First-principles data

* CuAl6 [C2/m]: DFT-PBEsol cell parameter a 11.99 angstrom, cell length b 2.779 angstrom, c 6.928 angstrom, ρ 3.463 g/cm3, avg. NN distance rNN 2.710 angstrom, ∠(a, c) of the conventional cell 110.6 deg
* cotunnite-type BaI2: DFT-PBE cell parameter a 8.990 angstrom, cell length b 5.443 angstrom, c 10.87 angstrom, ρ 4.885 g/cm3, avg. NN distance rNN 3.552 angstrom, smallest interatomic separation 3.534 angstrom; vs observed: a = 8.922, b = 5.304, c = 10.695 Å (diffraction, on the paper's own axes), density 5.15 g/cm³ (printed as specific gravity)
* ilmenite-type NbLiO3: DFT-PBEsol cell parameter a 5.195 angstrom, c 14.18 angstrom, ρ 4.445 g/cm3, avg. NN distance rNN 1.936 angstrom, smallest interatomic separation 1.886 angstrom; vs observed: a = 5.212, c = 14.356 Å (powder, Powder X-ray Rietveld refinement); NbLiO3 (ilmenite, R3c): density 4.628 g/cm³ (single crystal)
* Ta2ZrC3 [P-3m1, No. 164], Sc substitutional on Zr (Sc_Zr), 1 out of 4: DFT-r2SCAN cell parameter a 3.199 angstrom, c 7.873 angstrom, avg. dopant–NN distance (6 neighbors) 2.320 angstrom, relative change in volume per atom -0.456 %